CsRbVF5 (Cmcm) | DFT-r2SCAN | largest spin moment on one atom 1.840 μB
La2FeAlO6 (P4/mmm), at 10 GPa | DFT-PBEsol (remark: doubtful) | largest spin moment on one atom 2.062 μB
Mg8Ni4B (Fd-3m) | DFT-PBE | largest spin moment on one atom 0.000 μB
grattarolaite (Fe₃O₇P), ε_biax = -0.75% in the (0001) plane | DFT-PBEsol (remark: not the ground state) | largest spin moment on one atom 3.694 μB | energy relative to the unstrained cell 0.650 meV/atom | mean in-plane stress, positive in tension -1.147 GPa [expt.: unstrained Fe3O7P (rhombohedral, R3m): ordered moment = 4.14 μB (for Fe, neutron powder diffraction)]